First-principles data

AgNi2Sb (R-3m), pressurized to 4.5 GPa; PET-OMat-S (machine-learned potential); mean atomic volume: 15 A^3/atom
G-phase Cr6Ni16Si7; DFT-PBE; mean atomic volume: 11 A^3/atom
SnO, free-standing 2D crystal, isotropic in-plane strain of +1%; SevenNet-l3i5 (machine-learned potential) (remark: without LO-TO splitting); highest phonon wavenumber at q = 0 (without LO–TO splitting): 392 1/cm
AlPO4 (I-4); DFT-PBEsol; E_f: -2.7 eV atom⁻¹ [measured: AlPO4 (P3221): formation enthalpy = -2.995 eV/atom (298.15 K, HF solution calorimetry of Juza et al.)]
Na2ZnBr4 (Pnma), -1.6% biaxial strain parallel to (001); DFT-PBEsol; a-axis lattice constant: 14.19 Å; lattice parameter b: 8.389 Å; c-axis length: 6.782 Å; density ρ: 3.545 g/cc; mean nearest-neighbour (NN) spacing: 2.545 Å; shortest Na–neighbor distance in the first coordination shell: 2.892 Å [measured: Na2ZnBr4 (Pnma): a = 14.463, b = 8.53, c = 6.766 Å (diffraction, on the paper's own axes)]
HfNb4C5 (R-3m); vdW-DF-C09; near-Fermi-level density of states (DOS, window half-width ≈ 0.2 eV): 0.257 states/eV per atom
PbCdSe2 (P3m1), pressurized to 2 GPa; DFT-r2SCAN; a-axis lattice constant: 4.272 Å; c-axis length: 8.122 Å; density ρ: 6.177 g/cc; mean nearest-neighbour (NN) spacing: 2.690 Å; avg. NN distance at the Cd site (4 neighbors): 2.630 Å
CdSiAs2 (R3m), -1.2% biaxial strain in the (0001) plane; DFT-PBEsol; calculated E_gap: 0.0 eV [measured: unstrained CdSiAs2 (chalcopyrite, I-42d): band gap = 1.55 eV (at Γ)]